Calculations on a wurtzite BN(10-10) slab (t_film = 11.0 Å) with DFT (PBE) yield a conduction band minimum below the vacuum level of 2.7 eV. As measured, BN (cubic, F-43m) has an electron affinity of -0.3 eV.
Calculations on a Lu substitutional on La (Lu_La) in anti-ThCr2Si2-type La2BiO2 (Lu doping level: 10%) with r2SCAN meta-GGA yield a unit-cell edge length a of 4.047 Å, a unit-cell parameter c of 14.13 Å, an average bond length at the dopant site (4 nearest neighbors) of 2.201 Å and a relative change in volume per atom of -1.956 %.
Calculations on a LiNiAl2(110) slab (#225) (t_film = 6.2 Å) with DFT (PBEsol) yield an electronic DOS in a window of about ±0.2 eV centered on the Fermi energy of 0.419 states/eV per atom.
Calculations on a PbTe(110) slab (#225) (t_film = 4.5 Å) with HSE06 hybrid DFT yield a theoretical lowest direct bandgap of 1.712 eV. When bulk PbTe (rocksalt, Fm-3m) is measured, the smallest direct gap is 0.32 eV (300 K, direct).
Calculations on a free-standing 2D crystal of Ga6Te3Se2S with DFT (PBE) (remark: doubtful) yield a conduction band minimum below the vacuum level of 4.4 eV.
Calculations on the neutral N self-interstitial (N_i) in InGa3Al2N6 (#156) (36-atom supercell, elemental reference states) with PBE+D3(BJ) (remark: doubtful: it includes the strain energy of another functional's geometry) yield an E_f of 3.7 eV.
With DFT (PBE), we obtain for a LaCu2Si2(100) slab (#139) (t_film = 8.2 Å) a theoretical bandgap of 0.0 eV. In the lab, bulk LaCu2Si2 (ThCr2Si2 type, I4/mmm) shows a band gap of 0 eV (a metal, no gap).
Calculations on a Li substitutional on Au (Li_Au) in Nb3Au (#223) (1 of 8 replaced) with PET-OMAD-S (machine-learned potential) yield a substitution energy of 1.7 eV.
Calculations on a Ni2SiGe(010) slab (#26) (t_film = 11.5 Å) with DFT (PBE) yield a mean nearest-neighbour (NN) spacing of 2.305 Å, a distance between the top and bottom atomic planes of the slab of 10.09 Å and a shortest interatomic distance d_min of 2.228 Å.
Calculations on C substituting for N in Na2NBr (P-6m2) (1 in 8) with revTPSS (remark: doubtful: it includes the strain energy of another functional's geometry) yield a substitution energy of -0.5 eV.
With DFT (PBE), we obtain for HfTi2N3 (#164) an electronic DOS in a window of about ±0.2 eV centered on the Fermi energy of 0.367 states/eV per atom, a shear modulus (VRH average) of 171.0 GPa, an E_Hill of 421.2 GPa, an elastic constant C11 of 476.4 GPa, an elastic constant C12 of 129.7 GPa and an elastic constant C13 of 170.9 GPa.
Calculations on a TaAsO(010) slab (#14) (t_film = 5.6 Å) with DFT (PBEsol) yield an ionization energy of 4.7 eV.
Calculations on O substituting for N (site 3 of 3) in Hf2Zr3N5 (R-3m) (20% O) with optB88-vdW yield an electronic DOS in a window of about ±0.4 eV centered on the Fermi energy of 0.345 states/eV per atom.
Calculations on a Pt substitutional on Na (Pt_Na) in NaHF2 (#166) (1 of 8 replaced) with DFT (PBEsol) yield a unit-cell edge length a of 3.535 Å, a unit-cell parameter c of 13.76 Å, an average bond length at the dopant site (6 nearest neighbors) of 2.461 Å and a relative change in volume per atom of 1.911 %.
Calculations on a Sr2HfZrO6(100) slab (#87) (t_film = 8.6 Å) with DFT (PBEsol) yield a surface energy γ of 1.3 J/m^2.
With PET-MAD-S 1.6 (machine-learned potential), we obtain for a TiNb2CN2(010) slab (#44) (t_film = 4.3 Å) a surface energy γ of 1.5 J/m^2.
Calculations on the (11-20) surface of CuPt-ordered GaAlAs2 (R3m) (10.2 Å film) with HSE06@PBE yield a theoretical bandgap of 1.4 eV.
With PET-OMat-S+D3(BJ) (machine-learned potential), we obtain for Sc2O3 (#167) a volume per atom of 12 A^3/atom. When Sc2O3 (Ia-3) is measured, the volume is 11.92 Å³/atom (diffraction).
Calculations on a Mg2ZnO3(10-10) slab (#164) (t_film = 10.3 Å) with DFT-LDA yield an ionization energy of 4.2 eV.
With r2SCAN meta-GGA, we obtain for a C substitutional on P (C_P) in MoP (#156) (1 of 18 replaced) a substitution energy of 2.3 eV.
With DFT-LDA, we obtain for CrMo5Si2 (#115) (remark: doubtful: it includes the strain energy of another functional's geometry) a Cr3Si–Mo3Si mixing energy (Pm-3n endmembers as reference) of 37.40 meV per atom.
With DFT-LDA, we obtain for a free-standing 2D crystal of GeTiO3 (#148) (1 monolayer) (remark: doubtful: it includes the strain energy of another functional's geometry) a formation enthalpy of -2.5 eV/atom.
With DFT (PBEsol), we obtain for a neutral S vacancy (V_S) in Ge3SSeTe (#156) (24-atom supercell, elemental reference states) an E_f of 2.4 eV.
Calculations on Li2TaNbO6 (#146) with DFT (PBEsol) yield a volume per atom of 11 A^3/atom.
Calculations on a SnSi2CGe2(100) slab (#44) (t_film = 5.4 Å) with DFT (PBEsol) yield a workfunction of 4.7 eV.
Calculations on ZrGeO4 (I-4m2) with DFT-LDA yield a unit-cell edge length a of 3.788 Å and a unit-cell parameter c of 10.20 Å.
Calculations on BiGaTe3 (#12) with TPSS yield a theoretical bandgap of 0.0 eV.
With MACE-MPA-0+D3(BJ) (machine-learned potential), we obtain for a RuNiSi2(001) slab (#4) (t_film = 9.1 Å) a surface energy γ of 2.4 J/m^2.
With r2SCAN meta-GGA, we obtain for a neutral O vacancy (V_O) (next to 4 Mg and 2 Mn) in LiMg6MnO8 (#123) (32-site supercell) an electronic DOS in a window of about ±0.4 eV centered on the Fermi energy of 0.025 states/eV per atom, an electron spin polarization in an energy window around EF of 97.76 %, a M_tot per cell of 8 Bohr magnetons and a max. atomic spin moment ms of 3.405 Bohr magnetons.
With DFT (PBEsol), we obtain for a TiMoN(110) slab (#74) (t_film = 4.5 Å) a mean nearest-neighbour (NN) spacing of 1.952 Å, a distance between the top and bottom atomic planes of the slab of 2.981 Å and a shortest interatomic distance d_min of 1.878 Å.
Calculations on a Hf substitutional on Ta (Hf_Ta) in TaMnFe4 (#186) (Hf doping level: 16.7%) with DFT (PBEsol) yield a unit-cell edge length a of 4.668 Å, a unit-cell parameter c of 7.585 Å, an average bond length at the dopant site (16 nearest neighbors) of 2.780 Å and a relative change in volume per atom of 0.662 %.
With DFT (PBE), we obtain for a neutral single vacancy (V_Si) in lonsdaleite Si (36-site supercell) a mean outward displacement of first-shell atoms from the defect site of -0.134 Å and a maximum atomic displacement in the host lattice of 0.246 Å.